Computed values

| formula | symmetry | system | functional | remark | result | experimental value |
|---|---|---|---|---|---|---|
| trigonal Al$_3$PAsSb | P3m1, no. 156 | - | PET-MAD-S 1.6 (machine-learned potential) | - | G$_H$ 35.94 GPa; E$_{Hill}$ 90.83 GPa; second-order elastic constant C$_{11}$ 114.4 GPa; second-order elastic constant C$_{12}$ 39.76 GPa; second-order elastic constant C$_{13}$ 33.58 GPa; second-order elastic constant C$_{33}$ 134.7 GPa | - |
| tetragonal scandium phosphate | I-4, no. 82 | - | LDA | - | G$_H$ 16.21 GPa; E$_{Hill}$ 46.09 GPa; second-order elastic constant C$_{11}$ 123.2 GPa; second-order elastic constant C$_{12}$ 78.53 GPa; second-order elastic constant C$_{13}$ 91.05 GPa | - |
| tetragonal Mg$_2$SnPF$_3$ | P4/mmm, no. 123 | - | SevenNet-l3i5 (machine-learned potential) | - | G$_H$ 31.83 GPa; E$_{Hill}$ 81.85 GPa; second-order elastic constant C$_{11}$ 140.5 GPa; second-order elastic constant C$_{12}$ 24.47 GPa; second-order elastic constant C$_{13}$ 27.70 GPa; second-order elastic constant C$_{33}$ 132.4 GPa | - |
| orthorhombic ScHf$_2$V | Pmm2, no. 25 | - | PET-OMat-S (machine-learned potential) | - | G$_H$ 21.12 GPa; E$_{Hill}$ 58.12 GPa; polycrystalline Poisson's ratio ν (Hill average) 0.376; speed of sound (longitudinal, polycrystalline) 3.413 km/s; transverse wave speed c$_T$ in a polycrystalline solid 1.522 km/s; elastic-constant Debye temperature T$_D$ 186.5 K | - |
| tetragonal ordered Sn$_{0.1}$Si$_{0.4}$Ge$_{0.5}$ | I-4m2, no. 119 | - | PET-OMAD-S (machine-learned potential) | - | G$_H$ 36.92 GPa; E$_{Hill}$ 94.01 GPa; second-order elastic constant C$_{11}$ 126.6 GPa; second-order elastic constant C$_{12}$ 30.81 GPa; second-order elastic constant C$_{13}$ 50.56 GPa; second-order elastic constant C$_{33}$ 104.6 GPa | - |
| tetragonal PbTiO$_2$Te | P4mm, no. 99 | - | SevenNet-l3i5 (machine-learned potential) | - | G$_H$ 21.57 GPa; E$_{Hill}$ 58.49 GPa; second-order elastic constant C$_{11}$ 129.8 GPa; second-order elastic constant C$_{12}$ 68.95 GPa; second-order elastic constant C$_{13}$ 46.64 GPa; second-order elastic constant C$_{33}$ 69.02 GPa | - |
| cubic ordered AlSb$_{0.5}$As$_{0.5}$ | F-43m, no. 216 | - | PET-OMAD-S+D3(BJ) (machine-learned potential) | - | G$_H$ 31.18 GPa; E$_{Hill}$ 79.80 GPa; highest Γ-point phonon frequency of the simulation cell 366.5 cm-1; configurational energy (P-4m2 ordering taken as zero) 8.455 meV per atom | - |
| half-Heusler lithium zinc phosphide | - | - | PBEsol | - | G$_H$ 55.02 GPa; E$_{Hill}$ 130.9 GPa; second-order elastic constant C$_{11}$ 135.3 GPa; second-order elastic constant C$_{12}$ 37.79 GPa; second-order elastic constant C$_{44}$ 59.64 GPa | - |
| monoclinic Sr$_2$ZrCAs$_4$ | C2/m, no. 12 | - | PET-MAD-S 1.6 (machine-learned potential) | - | G$_H$ 28.47 GPa; E$_{Hill}$ 73.28 GPa | - |
| cubic Ba$_2$RuTaO$_6$ | Fm-3m, no. 225 | - | MACE-MPA-0 (machine-learned potential) | - | G$_H$ 69.12 GPa; E$_{Hill}$ 181.6 GPa; polycrystalline Poisson's ratio ν (Hill average) 0.314; speed of sound (longitudinal, polycrystalline) 5.700 km/s; transverse wave speed c$_T$ in a polycrystalline solid 2.970 km/s; elastic-constant Debye temperature T$_D$ 412.2 K | - |
| MgZnS2 | P-4m2 | - | MACE-MPA-0 (machine-learned potential) | - | G$_H$ 24.35 GPa; E$_{Hill}$ 64.80 GPa; second-order elastic constant C$_{11}$ 107.1 GPa; second-order elastic constant C$_{12}$ 29.61 GPa; second-order elastic constant C$_{13}$ 53.98 GPa; second-order elastic constant C$_{33}$ 84.32 GPa | - |
| tetragonal BaCaW$_2$O$_8$ | I-4, no. 82 | - | PET-MAD-S 1.6 (machine-learned potential) | - | G$_H$ 29.69 GPa; E$_{Hill}$ 78.61 GPa; second-order elastic constant C$_{11}$ 120.2 GPa; second-order elastic constant C$_{12}$ 62.79 GPa; second-order elastic constant C$_{13}$ 51.02 GPa; second-order elastic constant C$_{33}$ 104.0 GPa | - |
| orthorhombic ordered Ta$_{0.75}$Nb$_{0.25}$N | Pmm2, no. 25 | - | PET-OMat-S (machine-learned potential) | - | G$_H$ 218.5 GPa; E$_{Hill}$ 539.1 GPa | - |
| tetragonal Sr$_2$MnVO$_6$ | P4/mmm, no. 123 | - | SevenNet-l3i5 (machine-learned potential) | - | G$_H$ 65.13 GPa; E$_{Hill}$ 168.1 GPa; second-order elastic constant C$_{11}$ 225.6 GPa; second-order elastic constant C$_{12}$ 83.01 GPa; second-order elastic constant C$_{13}$ 107.2 GPa; second-order elastic constant C$_{33}$ 162.3 GPa | - |
| 4H-germanium | - | started as P63/mmc | Tersoff (force field) | - | G$_H$ 58.07 GPa; E$_{Hill}$ 138.8 GPa; second-order elastic constant C$_{11}$ 156.7 GPa; second-order elastic constant C$_{12}$ 39.44 GPa; second-order elastic constant C$_{13}$ 31.26 GPa; second-order elastic constant C$_{33}$ 164.9 GPa | Ge (Fd-3m): Young's modulus = 129 GPa; Ge (cubic, Fd-3m): shear modulus = 53.82 GPa (298 K) |
| orthorhombic CdZnPbO$_4$ | Pmma, no. 51 | - | PBE | doubtful | G$_H$ 39.33 GPa; E$_{Hill}$ 106.0 GPa; polycrystalline Poisson's ratio ν (Hill average) 0.347; speed of sound (longitudinal, polycrystalline) 4.720 km/s; transverse wave speed c$_T$ in a polycrystalline solid 2.284 km/s; elastic-constant Debye temperature T$_D$ 316.1 K | - |
| C | Ia-3 | - | rev-vdW-DF2 | - | G$_H$ 509.7 GPa; E$_{Hill}$ 1059 GPa; structural energy difference relative to the P63/mmc form 681.7 meV per atom; polycrystalline Poisson's ratio ν (Hill average) 0.039; empirically predicted hardness H$_V$ 76.97 GPa | C (diamond, Fd-3m): shear modulus = 535.7 GPa (298 K, isotropic average), Young's modulus = 1140 GPa (indenter), Poisson's ratio = 0.07 (298 K); C60 (fcc three-dimensional polymer): Vickers hardness = 70 GPa (high-pressure high-temperature polymerized, lattice constant 12.9 A) |
| rhombohedral PdZnPb$_2$O$_6$ | R3, no. 146 | - | SevenNet-0 (machine-learned potential) | - | G$_H$ 37.17 GPa; E$_{Hill}$ 99.67 GPa; second-order elastic constant C$_{11}$ 195.7 GPa; second-order elastic constant C$_{12}$ 114.6 GPa; second-order elastic constant C$_{13}$ 75.42 GPa; second-order elastic constant C$_{33}$ 101.3 GPa | - |
| γ-germanium nitride | - | - | PET-OMat-S (machine-learned potential) | - | G$_H$ 159.2 GPa; E$_{Hill}$ 381.0 GPa; second-order elastic constant C$_{11}$ 351.1 GPa; second-order elastic constant C$_{12}$ 138.8 GPa; second-order elastic constant C$_{44}$ 208.8 GPa; polycrystalline Poisson's ratio ν (Hill average) 0.197 | shear modulus = 188 GPa (laser ultrasonics) |
| orthorhombic HfV$_3$O$_8$ | Pmmm, no. 47 | - | SevenNet-l3i5 (machine-learned potential) | - | G$_H$ 90.18 GPa; E$_{Hill}$ 240.1 GPa | - |
| rhombohedral CdHg$_4$S$_4$Te | R3m, no. 160 | - | MACE-MPA-0 (machine-learned potential) | - | G$_H$ 13.71 GPa; E$_{Hill}$ 37.19 GPa; second-order elastic constant C$_{11}$ 61.03 GPa; second-order elastic constant C$_{12}$ 36.21 GPa; second-order elastic constant C$_{13}$ 29.80 GPa; second-order elastic constant C$_{33}$ 76.09 GPa | - |
| rhombohedral ordered CuCl$_{0.5}$Br$_{0.5}$ | R-3m, no. 166 | - | GFN1-xTB (tight binding) | - | G$_H$ 23.57 GPa; E$_{Hill}$ 64.11 GPa; second-order elastic constant C$_{11}$ 108.5 GPa; second-order elastic constant C$_{12}$ 60.45 GPa; second-order elastic constant C$_{13}$ 62.78 GPa | - |
| monoclinic Pt$_2$Ir$_2$SiGe$_3$ | Pm, no. 6 | - | PET-OMat-S (machine-learned potential) | - | G$_H$ 72.48 GPa; E$_{Hill}$ 189.7 GPa; polycrystalline Poisson's ratio ν (Hill average) 0.309; speed of sound (longitudinal, polycrystalline) 4.458 km/s; transverse wave speed c$_T$ in a polycrystalline solid 2.344 km/s; elastic-constant Debye temperature T$_D$ 309.3 K | - |
| tetragonal Li$_2$InSb | P4/mmm, no. 123 | - | PET-OMat-S (machine-learned potential) | - | G$_H$ 18.32 GPa; E$_{Hill}$ 47.08 GPa; second-order elastic constant C$_{11}$ 58.74 GPa; second-order elastic constant C$_{12}$ 35.58 GPa; second-order elastic constant C$_{13}$ 22.24 GPa; second-order elastic constant C$_{33}$ 53.93 GPa | - |
| orthorhombic Ti$_2$TaVSi$_4$ | Pmm2, no. 25 | - | SevenNet-0 (machine-learned potential) | doubtful: it relaxed to a cell whose proportions differ from the given one's by over 8% | G$_H$ 46.10 GPa; E$_{Hill}$ 126.8 GPa | - |
| γ-indium monoselenide | - | - | LDA | - | G$_H$ 15.65 GPa; E$_{Hill}$ 39.89 GPa; second-order elastic constant C$_{11}$ 72.37 GPa; second-order elastic constant C$_{12}$ 23.80 GPa; second-order elastic constant C$_{13}$ 15.06 GPa; second-order elastic constant C$_{33}$ 33.89 GPa | C33 = 36 GPa |
| Ba2SbTaO6 | Fm-3m | - | MACE-MPA-0 (machine-learned potential) | - | G$_H$ 50.32 GPa; E$_{Hill}$ 134.0 GPa; second-order elastic constant C$_{11}$ 220.0 GPa; second-order elastic constant C$_{12}$ 89.41 GPa; second-order elastic constant C$_{44}$ 42.24 GPa; polycrystalline Poisson's ratio ν (Hill average) 0.332 | - |
| SnSi5 | P3m1 | - | PET-OMAD-S (machine-learned potential) | - | G$_H$ 38.18 GPa; E$_{Hill}$ 98.02 GPa; second-order elastic constant C$_{11}$ 132.3 GPa; second-order elastic constant C$_{12}$ 49.15 GPa; second-order elastic constant C$_{13}$ 42.73 GPa; second-order elastic constant C$_{33}$ 145.4 GPa | - |
| tetragonal Li$_3$PS$_2$Se$_2$ | P-42$_1$m, no. 113 | Cmm2 order with 29% unlike pairs | PBE | - | G$_H$ 3.45 GPa; E$_{Hill}$ 9.87 GPa; highest Γ-point phonon frequency of the simulation cell 522.4 cm-1; polycrystalline Poisson's ratio ν (Hill average) 0.429 | - |
| monoclinic AgAsBr$_4$ | C2/m, no. 12 | - | PBE+D3(BJ) | - | G$_H$ 7.94 GPa; E$_{Hill}$ 20.58 GPa; polycrystalline Poisson's ratio ν (Hill average) 0.296 | - |
| trigonal Si$_6$Ge$_5$Sn | P3m1, no. 156 | - | PET-OMat-S (machine-learned potential) | - | G$_H$ 45.46 GPa; E$_{Hill}$ 111.5 GPa; second-order elastic constant C$_{11}$ 133.5 GPa; second-order elastic constant C$_{12}$ 36.10 GPa; second-order elastic constant C$_{13}$ 31.38 GPa; second-order elastic constant C$_{33}$ 145.6 GPa | - |
| rhombohedral AuAgI$_2$ | R3m, no. 160 | - | PET-OMat-S (machine-learned potential) | - | G$_H$ 6.21 GPa; E$_{Hill}$ 17.46 GPa; second-order elastic constant C$_{11}$ 43.19 GPa; second-order elastic constant C$_{12}$ 28.24 GPa; second-order elastic constant C$_{13}$ 22.63 GPa; second-order elastic constant C$_{33}$ 42.99 GPa | - |